Calculated properties

Q: What does GW (G0W0 from LDA) give for rhombohedral BaTiO₃ ((0001) in-plane biaxial strain of +1.5%)?
A: The calculated electronic band gap is 4.13 eV.
Experimentally, unstrained BaTiO3 (P4mm) has a band gap of 3.4 eV (bulk).

Task: estimate the rSCAN result for hexagonal AlNbC₂ (P-6m2).
Answer: calculated electronic band gap 0.00 eV

Q: What does optB88-vdW give for monoclinic Fe₃NiP₄ (Pm) (uniaxially strained by +3% along [100], zero transverse strain)?
A: The calculated electronic band gap is 0.00 eV.

Q: What does PBE give for rhombohedral NaCu₃O₂ (R-3m)?
A: The calculated electronic band gap is 1.32 eV.

Q: What does r²SCAN give for cubic PdCd₃ (Pm-3m) (at the lattice parameters of ZrCd₃)?
A: The calculated electronic band gap is 0.00 eV.

Task: estimate the BLYP result for tetragonal PtGe₃Se₃Te (P4/mmm) (under uniaxial strain of -2% in the [110] direction).
Answer: calculated electronic band gap 0.00 eV

Q: What does HSEsol give for monoclinic Ca₅Zn₂O₇ (C2/m)?
A: The calculated electronic band gap is 4.62 eV.

Task: estimate the PBEsol result for ZnCdSSe (Pm) (+2% uniaxial strain along [010], other dimensions held).
Answer: calculated electronic band gap 0.81 eV
As measured, Cd0.5Zn0.5S0.5Se0.5 (wurtzite, P63mc) has a band gap of 2.45 eV (film, 300 K, optical transmission).

Task: estimate the PBEsol+D3(BJ) result for monoclinic Ga₂NP (Pm).
Answer: calculated electronic band gap 0.00 eV

Task: estimate the PBEsol result for orthorhombic NaLaTi₂Se₆ (Amm2).
Answer: calculated electronic band gap 0.00 eV

Task: estimate the LDA result for trigonal ordered Sc₀.₅In₀.₅N (P3m1) ((0001) in-plane biaxial strain of +3.6%) (remark: doubtful: it relaxed to a cell whose proportions differ from the given one's by over 8%).
Answer: calculated electronic band gap 0.67 eV

Task: estimate the PBE result for monoclinic ordered Sn₀.₅Si₀.₅O₂ (P2₁/c).
Answer: calculated electronic band gap 2.16 eV